DFT results

Sn2S3Se (P3m1, No. 156)
functional: B3LYP
theoretical smallest direct gap: 2.197 eV

BaSn2P2 (I4/mmm, No. 139)
functional: DFT-PBEsol
density: 5.307 g/cm³
mean distance to the nearest neighbour: 2.892 Å
lattice constant a: 5.045 Å
lattice constant c: 10.74 Å
mean distance from the Sn site to its 4 nearest neighbours: 2.702 Å

ZnPbPAs (I2_12_12_1, No. 24)
functional: PBE+D3(BJ)
remark: doubtful: it includes the strain energy of another functional's geometry
formation energy: 0.04 eV/atom

Cu3SbS4 (I-43m, No. 217)
functional: PET-MAD-S 1.6 (machine-learned potential)
remark: without LO-TO splitting
highest zone-center phonon: 415 cm-1
measured: Cu3SbS4 (I-42m): highest zone-centre phonon 340 cm⁻¹ (nanostructure, micro-Raman)

orthorhombic tridymite (silica) (C222_1, No. 20), +1% uniaxial strain parallel to [010]
functional: DFT (LDA)
volume: 12.9 Å³/atom
measured: unstrained SiO2 (C2221): volume 15.08 Å³/atom (diffraction)

InGaO3 (Cm, No. 8), +3% uniaxial strain parallel to [001]
functional: PBE0@PBE
theoretical band gap: 3.38 eV
measured: unstrained InGaO3 (β-Ga2O3 type, C2/m): band gap 3.3 eV (approximate)

Mo2SSe3 (P2/m), +4.5% shear strain between [010] and [001]
functional: DFT (LDA)
theoretical band gap: 0.72 eV

Al4As3Sb (R3m), +2.4% biaxial strain in the (10-10) plane
functional: GFN1-xTB (tight binding)
volume: 23.1 Å³/atom

CaCl2 (R-3m)
functional: PBE+D3(BJ)
hole mass (harmonic mean over directions): 1.187 m_e

TiMo3CN3 (P3m1, No. 156), applied [1-100]–[0001] shear of +2.25%
functional: DFT-PBEsol
density of states within about 0.2 eV of the Fermi level: 0.310 states/eV per atom
energy relative to the unstrained cell: 3.877 meV/atom
shear stress: 5.574 GPa

YIn2AlN4 (I4/mmm, No. 139), under 8 GPa pressure
functional: MACE-MPA-0+D3(BJ) (machine-learned potential)
remark: without LO-TO splitting
highest zone-center phonon: 561 cm-1

TiWCN (Cm, No. 8), lattice parameters set to TiNbCN values
functional: DFT-PBEsol
mean distance to the nearest neighbour: 2.116 Å
mean distance from the W site to its 6 nearest neighbours: 2.175 Å